{"compound": "monoclinic Pb3BiV3O12", "space_group": "Cc", "system": "r2SCAN-optimized structure", "method": "PBE0", "calculated band gap [eV]": 4.44}
{"compound": "CaTi2O4-type MgCr2O4", "method": "SCAN", "calculated band gap [eV]": 2.54, "experiment": "MgCr2O4 (Fd-3m): optical gap = 1.95 eV (nanostructure, diffuse reflectance)"}
{"compound": "6H-perovskite Ba3MgSb2O9", "method": "HSEsol", "calculated band gap [eV]": 5.10}
{"compound": "trigonal Cr2N", "space_group": "P-31m", "method": "vdW-DF3-opt2", "calculated band gap [eV]": 0.00, "experiment": "band gap = 0 eV (metallic, no gap)"}
{"compound": "rock salt AgBr", "space_group": "Fm-3m", "method": "r2SCAN+D4", "calculated band gap [eV]": 1.29, "experiment": "band gap = 2.6 eV (optical excitation energy)"}
{"compound": "orthorhombic Li2SiO3", "space_group": "Cmc21", "method": "DFT (PBE)", "calculated band gap [eV]": 5.16}
{"compound": "beryl (Be3Al2Si6O18)", "method": "PBE0", "calculated band gap [eV]": 8.00, "experiment": "band gap = 8.9 eV (single crystal, 300 K, estimate from VUV reflection and luminescence excitation spectra)"}
{"compound": "tetragonal Bi2O2Se", "space_group": "I4/mmm", "system": "r2SCAN-optimized structure", "method": "r2SCANh", "calculated band gap [eV]": 1.28}
{"compound": "rhombohedral NaYbS2", "space_group": "R-3m", "method": "BLYP", "calculated band gap [eV]": 0.00, "experiment": "optical gap = 2.7 eV (roughly, at an unstated temperature, by optical absorption)"}
{"compound": "trigonal RbAg2SbS4", "space_group": "P3221", "system": "at the r2SCAN+rVV10 geometry", "method": "HSE06 hybrid DFT", "calculated band gap [eV]": 1.73}
{"compound": "orthorhombic Cs2AgF4", "space_group": "Cmce", "system": "r2SCAN-optimized structure", "method": "HSE06 hybrid DFT", "calculated band gap [eV]": 2.44, "experiment": "Cs2AgF4 (phase not stated): optical gap = 2.2 eV (optical absorption)"}
{"compound": "monoclinic CuMnO2", "method": "HSEsol", "calculated band gap [eV]": 2.22}